DFT results

compound & space group & case & theory & volume [Å³ per atom] & observed \\
\hline
wurtzite AlSb & P63mc & - & PET-OMat-S (machine-learned potential) & 30.2 & AlSb (F-43m): volume = 28.86 Å³/atom (diffraction) \\
CaMg4Yb & P-6m2 & - & PET-OMat-S (machine-learned potential) & 26.6 & - \\
Ru2Co & C2/c & - & DFT (LDA) & 12.0 & - \\
trigonal MnZnSeS & P3m1, #156 & -1.6% biaxial strain in the (0001) plane & DFT-PBE & 22.5 & - \\
HgCdSeTe & Amm2 & - & DFT-PBEsol & 26.5 & - \\
tetragonal Ni$_2$BaPAs & P4mm, #99 & spins alternating (110) planes & DFT-PBE & 19.4 & - \\
cubic ScAgCs$_2$Cl$_6$ & Fm$\bar{3}$m, #225 & - & DFT-PBEsol & 27.5 & - \\
orthorhombic AlZnMg$_{14}$ & Amm2, #38 & - & DFT-PBE & 21.8 & - \\